Simulation summary

With r2SCAN, we obtain for 4H-silicon carbide (initial space group P63mc, form 2) a theoretical band gap of 2.60 eV. When it is measured, the band gap is 3.25 eV (4H, indirect).

Calculations on wurtzite AlSb in P63mc (+0.75% biaxial strain in the (0001) plane) with optB88-vdW yield a direction-averaged hole mass mh (harmonic mean) of 0.198 mₑ, a total energy per atom referenced to zero strain of 1.188 meV per atom and a direction-averaged in-plane stress σip (positive for tension) of 0.839 GPa. In experiments on unstrained AlSb (zincblende, F-43m), the hole mass is 0.4 m_e (300 K).

With PBE+U, we obtain for Eu1 Ni9 Si4 in No. 140 a maximum local spin moment of 6.660 μ_B.

With PBEsol, we obtain for Al1 C2 Nb1 in No. 123 (lattice fixed to that of HfAlC2) an average nearest-neighbor distance of 2.219 Å and an avg. NN distance at the Nb site (6 neighbors) of 2.241 Å.

Calculations on selenium diiodide in No. 136 with rev-vdW-DF2 yield an atomic volume of 40.7 Å3/atom.

With rev-vdW-DF2, we obtain for Ge1 O2 Pb1 in No. 8 (at 2 GPa) a direction-averaged hole mass mh (harmonic mean) of 2.683 mₑ.

With PBE, we obtain for Ag3 Br4 Cu1 in No. 166 (lattice fixed to that of Ag3CuCl4) an average nearest-neighbor distance of 2.723 Å and an avg. NN distance at the Br site (6 neighbors) of 2.748 Å.

Calculations on Cd1 Se2 Sn2 Te1 in No. 44 with MACE-MPA-0 (machine-learned potential) yield an atomic volume of 28.1 Å3/atom.

Calculations on Au1 Bi1 In1 Pd1 in No. 216 with r2SCAN yield an atomic volume of 21.5 Å3/atom.

With LDA, we obtain for C1 Hf2 Si1 in No. 59 (at 3 GPa) a near-Fermi-level density of states (DOS, window half-width ≈ 0.2 eV) of 0.268 states/eV per atom.

Calculations on cubic lead zirconate (relaxed from Pm-3m) with LAK yield a theoretical direct band gap of 3.078 eV.

Calculations on sodium bismuth sulfide in No. 141 (ε_biax = +3% in the (001) plane) with PBEsol yield a lattice constant a of 5.790 Å, a c-axis length of 11.49 Å, a calculated density of 5.107 g/cm³, an average nearest-neighbor distance of 2.811 Å, a shortest Bi–neighbor distance in the first coordination shell of 2.783 Å and a d_max from Bi to its first coordination shell of 2.896 Å.

With vdW-DF-C09, we obtain for Cd4 S3 Te1 in No. 156 (ε_biax = -2.4% in the (0001) plane) an atomic volume of 26.6 Å3/atom.

With PET-MAD-S 1.6 (machine-learned potential), we obtain for B5 N3 P2 in No. 160 an atomic volume of 8.1 Å3/atom.

With LDA, we obtain for I2 K1 Tl1 in No. 164 a theoretical band gap of 2.60 eV.

With r2SCAN, we obtain for WC-type molybdenum phosphide (under uniaxial strain of +2.4% in the [11-20] direction) a near-Fermi-level density of states (DOS, window half-width ≈ 0.2 eV) of 0.406 states/eV per atom and a Fermi velocity averaged over the Fermi surface of 5.963 10⁵ m/s.

Calculations on Hg3 S2 Se1 in No. 5 with HSE06@PBE yield a theoretical direct band gap of 1.580 eV.

Calculations on zirconium in No. 225 with ADP (force field) yield an incompressibility of 125 GPa. Experiment gives Zr (P63/mmc) a bulk modulus of 93.1 GPa (298 K, ultrasonic sound velocities).

Calculations on magnesium diselenite in No. 15 (under uniaxial strain of -1.2% in the [001] direction) with PBEsol yield an atomic volume of 13.1 Å3/atom.

With revTPSS, we obtain for N2 W1 Zr1 in No. 187 (under uniaxial strain of +3% in the [0001] direction) a near-Fermi-level density of states (DOS, window half-width ≈ 0.2 eV) of 0.142 states/eV per atom, a total energy per atom referenced to zero strain of 12.28 meV per atom and a uniaxial stress (+ tensile, − compressive) of 12.15 GPa.

With MACE-MPA-0 (machine-learned potential), we obtain for Pt1 Tl4 in No. 229 (at 2 GPa) an atomic volume of 28.7 Å3/atom.

With GW (G₀W₀@PBE), we obtain for α-LiGaO2 in R-3m a theoretical direct band gap of 6.332 eV. In experiments on LiGaO2 (Pna21), the band gap is 5.2 eV.

Calculations on Nb1 P2 V1 in No. 44 with SCAN yield a Fermi velocity averaged over the Fermi surface of 2.618 10⁵ m/s.

Calculations on Fe1 H6 Mg1 Zn1 in No. 216 with PBEsol yield an average high-frequency dielectric constant of 6.960, a n∞ (orientational average) of 2.638 and a linear birefringence (e-ray index minus o-ray index) of 0.000.